DFT results

Within PET-OMat-S (machine-learned potential), Pt$_{2}$Mo$_{5}$Nb in P-4m2 is found to have a Hill shear modulus of 75.28 GPa, a Young's modulus (Voigt–Reuss–Hill average) of 204.4 GPa, a c$_{11}$ of 394.5 GPa, a c$_{12}$ of 166.0 GPa, a c$_{13}$ of 157.6 GPa and a c$_{33}$ of 400.1 GPa.
Within PET-OMAD-S (machine-learned potential), Al$_{5}$Mo in P6$_{3}$22 is found to have a Hill shear modulus of 93.33 GPa, a Young's modulus (Voigt–Reuss–Hill average) of 224.9 GPa, a c$_{11}$ of 235.5 GPa, a c$_{12}$ of 62.34 GPa, a c$_{13}$ of 68.68 GPa and a c$_{33}$ of 275.5 GPa.
TaNbMo2 in P2/m was studied in MACE-MPA-0 (machine-learned potential), where its Hill shear modulus equals 78.32 GPa, its Young's modulus (Voigt–Reuss–Hill average) equals 212.9 GPa, its Poisson's ratio (Voigt–Reuss–Hill average) equals 0.359, its longitudinal acoustic velocity (polycrystalline average) equals 5.570 km s⁻¹, its shear sound speed (polycrystalline) equals 2.609 km s⁻¹ and its Debye temperature (elastic) equals 341.4 K.
Within PET-OMAD-S (machine-learned potential), Rb$_{4}$Br$_{3}$F in Pm-3m is found to have a Hill shear modulus of 8.30 GPa, a Young's modulus (Voigt–Reuss–Hill average) of 21.08 GPa, a frequency of the highest optical mode at Γ in the computed cell of 109.8 cm⁻¹, a Poisson's ratio (Voigt–Reuss–Hill average) of 0.270, a longitudinal acoustic velocity (polycrystalline average) of 2.793 km s⁻¹ and a shear sound speed (polycrystalline) of 1.569 km s⁻¹.
Within PET-OMAD-S (machine-learned potential), Al$_{3}$IrCo$_{2}$ in P-3m1 is found to have a Hill shear modulus of 100.9 GPa, a Young's modulus (Voigt–Reuss–Hill average) of 258.4 GPa, a frequency of the highest optical mode at Γ in the computed cell of 382.0 cm⁻¹, a mixing enthalpy with respect to Pm-3m CoAl and Pm-3m IrAl of 11.15 meV per atom, a Poisson's ratio (Voigt–Reuss–Hill average) of 0.280 and a longitudinal acoustic velocity (polycrystalline average) of 6.065 km s⁻¹.
As measured, MgH2O2 (P-3m1) at ambient pressure has a shear modulus of 35.8 GPa (Brillouin elastic constants). As measured, MgH2O2 (brucite (CdI2-type, trigonal), P-3m1) at ambient pressure has a C12 of 44.4 GPa (single crystal, 300 K, Brillouin spectroscopy). As measured, MgH2O2 (brucite, trigonal, P-3m1) at ambient pressure has a C11 of 156.7 GPa (single crystal, 300 K, Brillouin scattering) and a C13 of 12 GPa (single crystal, 300 K, Brillouin scattering). Within PBE+D3(BJ), brucite MgH$_{2}$O$_{2}$ (at p = 1.5 GPa) is found to have a Hill shear modulus of 47.11 GPa, a Young's modulus (Voigt–Reuss–Hill average) of 114.2 GPa, a c$_{11}$ of 174.3 GPa, a c$_{12}$ of 51.03 GPa and a c$_{13}$ of 20.61 GPa.
antifluorite K$_{2}$Se in Fm-3m was studied in PBEsol, where its Hill shear modulus equals 8.82 GPa, its Young's modulus (Voigt–Reuss–Hill average) equals 22.76 GPa, its c$_{11}$ equals 31.42 GPa, its c$_{12}$ equals 11.35 GPa and its c$_{44}$ equals 8.10 GPa.
Within PET-OMAD-S (machine-learned potential), MoNb$_{2}$B$_{6}$ in R-3m is found to have a Hill shear modulus of 174.8 GPa, a Young's modulus (Voigt–Reuss–Hill average) of 427.4 GPa, a frequency of the highest optical mode at Γ in the computed cell of 815.7 cm⁻¹, a mixing enthalpy with respect to P6/mmm NbB$_{2}$ and P6/mmm MoB$_{2}$ of 5.550 meV per atom, a Poisson's ratio (Voigt–Reuss–Hill average) of 0.222 and a longitudinal acoustic velocity (polycrystalline average) of 8.271 km s⁻¹.
Within PET-OMAD-S (machine-learned potential), Li2AuSn in F-43m is found to have a Hill shear modulus of 24.19 GPa, a Young's modulus (Voigt–Reuss–Hill average) of 64.36 GPa, a c$_{11}$ of 73.29 GPa, a c$_{12}$ of 58.03 GPa, a c$_{44}$ of 49.72 GPa and a Poisson's ratio (Voigt–Reuss–Hill average) of 0.330.
Within PET-MAD-S 1.6 (machine-learned potential), CsCl-type CdCa is found to have a Hill shear modulus of 20.08 GPa, a Young's modulus (Voigt–Reuss–Hill average) of 50.53 GPa, a c$_{11}$ of 49.03 GPa, a c$_{12}$ of 27.79 GPa, a c$_{44}$ of 30.71 GPa and a Poisson's ratio (Voigt–Reuss–Hill average) of 0.259.
antifluorite PtK$_{2}$Cl$_{6}$ was studied in PBEsol, where its Hill shear modulus equals 8.38 GPa, its Young's modulus (Voigt–Reuss–Hill average) equals 21.38 GPa, its c$_{11}$ equals 24.67 GPa, its c$_{12}$ equals 11.55 GPa and its c$_{44}$ equals 9.87 GPa.
Within PBEsol, BNO$_{4}$ in I-4 is found to have a Hill shear modulus of 97.43 GPa, a Young's modulus (Voigt–Reuss–Hill average) of 230.5 GPa, a c$_{11}$ of 245.1 GPa, a c$_{12}$ of -7.80 GPa and a c$_{13}$ of 103.2 GPa.
ScNaS$_{2}$ in R-3m was studied in PET-OMAD-S (machine-learned potential), where its Hill shear modulus equals 35.07 GPa, its Young's modulus (Voigt–Reuss–Hill average) equals 86.27 GPa, its frequency of the highest optical mode at Γ in the computed cell equals 338.1 cm⁻¹, its Poisson's ratio (Voigt–Reuss–Hill average) equals 0.230, its longitudinal acoustic velocity (polycrystalline average) equals 5.989 km s⁻¹ and its shear sound speed (polycrystalline) equals 3.546 km s⁻¹.
Within PET-OMAD-S (machine-learned potential), Rh$_{6}$TiTa in Fm-3m is found to have a Hill shear modulus of 142.0 GPa, a Young's modulus (Voigt–Reuss–Hill average) of 359.4 GPa, a frequency of the highest optical mode at Γ in the computed cell of 258.8 cm⁻¹, a mixing enthalpy with respect to Pm-3m TiRh$_{3}$ and Pm-3m TaRh$_{3}$ of -3.072 meV per atom, a Poisson's ratio (Voigt–Reuss–Hill average) of 0.265 and a longitudinal acoustic velocity (polycrystalline average) of 5.940 km s⁻¹.
ZrTi2B6 in R-3m was studied in PET-OMAD-S (machine-learned potential), where its Hill shear modulus equals 222.6 GPa, its Young's modulus (Voigt–Reuss–Hill average) equals 504.8 GPa, its frequency of the highest optical mode at Γ in the computed cell equals 877.5 cm⁻¹, its mixing enthalpy with respect to P6/mmm TiB$_{2}$ and P6/mmm ZrB$_{2}$ equals 37.26 meV per atom, its Poisson's ratio (Voigt–Reuss–Hill average) equals 0.134 and its longitudinal acoustic velocity (polycrystalline average) equals 10.12 km s⁻¹.
Within PET-OMAD-S (machine-learned potential), GaPd$_{2}$Sc in Fm-3m is found to have a Hill shear modulus of 27.18 GPa, a Young's modulus (Voigt–Reuss–Hill average) of 76.38 GPa, a c$_{11}$ of 150.3 GPa, a c$_{12}$ of 126.2 GPa, a c$_{44}$ of 46.42 GPa and a Poisson's ratio (Voigt–Reuss–Hill average) of 0.405.